Calculated properties

formula; space group; case; experiment; theory; remark; result
N3W4; I4/mmm, no. 139; at 4 GPa; -; PET-OMAD-S (machine-learned potential); -; volume 10.8 Å^3/atom
AlMo3Nb3Pt; Pmm2, no. 25; -; -; DFT-PBEsol; -; volume 15.9 Å^3/atom
2H-CuInO2; P6_3/mmc, no. 194; at 3 GPa; -; DFT-PBEsol; -; calculated band gap Eg 0.36 eV
bismuth(III) oxide; R-3c, no. 167; -; Bi2O3 (phase not stated): band gap = 2.8 eV (n-type electrode); HSE03; -; calculated band gap Eg 3.01 eV
IrO2; P42/mnm; -; -; DFT (LDA); -; frequency of the lowest Γ-point optical mode (negative values denote imaginary frequencies) 165.7 1/cm
ordered W0.5Mo0.5O3; P4/n, no. 85; -; -; PET-MAD-S 1.6 (machine-learned potential); -; volume 13.7 Å^3/atom
Cs2F3GaI3Tl; R3m, no. 160; -; -; DFT-PBE; -; average electron effective mass 0.62 mₑ
N3NbRu2; P-3m1, no. 164; -; -; SevenNet-0 (machine-learned potential); "doubtful: it relaxed to a cell whose proportions differ from the given one's by over 8%; without LO-TO splitting"; highest Γ-point phonon frequency 574 1/cm
CsKMgS2; P-4m2; -; -; DFT-PBEsol; -; "Voigt–Reuss–Hill shear modulus 8.51 GPa; modulus of elasticity (Hill average) 23.30 GPa; C11 36.65 GPa; C12 32.63 GPa; C13 18.96 GPa"
Cd2Cl3Br; P-6m2; -; -; DFT-PBE; -; calculated lowest direct bandgap 0.955 eV
S2Se2VZr; -; atomically thin sheet; -; PW91; -; vacuum work function 5.71 eV
AlCdGd3S7; P6_3, no. 173; -; -; PBE+U; -; "a 9.841 Å; lattice constant c 6.299 Å"
Mg5Se6Zn; P4/mmm, no. 123; -; -; DFT-PBEsol; -; frequency of the lowest Γ-point optical mode (negative values denote imaginary frequencies) -43.46 1/cm
Cs2PdC2; P-3m1; -; volume = 29.02 Å³/atom (diffraction); PBE+rVV10L; -; volume 29.3 Å^3/atom
SrMnO3; Pm-3m; at 4.5 GPa; SrMnO3 (6-layer polytype, P63/mmc) at ambient pressure: bulk modulus = 143.7 GPa (powder, synchrotron XRD in diamond anvil cell); MACE-MPA-0 (machine-learned potential); -; bulk elastic modulus 146 GPa
As4Br3P3; -; atomically thin sheet, -1.2% uniaxial strain along the shortest lattice vector; -; HSE06@PBE; -; calculated lowest direct bandgap 1.688 eV
Ag3AsO3; R3c, no. 161; +1% isotropic strain within the (0001) plane; -; DFT-PBEsol; -; volume 13.9 Å^3/atom
Cl4CuGa; Cmmm, no. 65; -; -; PET-MAD-S 1.6 (machine-learned potential); doubtful: it includes the strain energy of another functional's geometry; E_f -0.98 eV/atom
cubic BTO; Pm-3m, no. 221; optimized from Pm-3m input geometry; volume = 12.89 Å³/atom (diffraction); MACE-MPA-0 (machine-learned potential); -; volume 13.1 Å^3/atom
Se4SnTa; P2/m, no. 10; [001] axis strained by +4.5%, remaining dimensions unchanged; -; DFT (LDA); -; "DOS at EF 0.533 states/eV per atom; uniaxial stress (+ tensile, − compressive) 4.408 GPa"
Br4CoNi; -; atomically thin sheet, in-plane εxx = εyy = +2.25%; -; DFT-HSE06; -; net spin moment 0.83 μ_B/atom
B2CdO6Zr; R-3, no. 148; +2% isotropic strain within the (0001) plane; -; DFT-PBEsol; -; "directionally averaged hole effective mass (harmonic mean) 1.181 mₑ; strain energy 6.910 meV atom⁻¹; average in-plane stress (σxx + σyy)/2 (tensile > 0) 5.156 GPa"
Fe2ReSi7; Cmcm, no. 63; -; -; DFT-PBE; -; E_f -0.27 eV/atom
Se4Te2Zr3; P3m1, no. 156; -; -; rVV10; -; "D_calc 5.601 g/cm³; average nearest-neighbor distance 2.770 Å; a 3.880 Å; lattice constant c 19.21 Å; mean bond length between the Zr site and its 6 nearest neighbours 2.796 Å"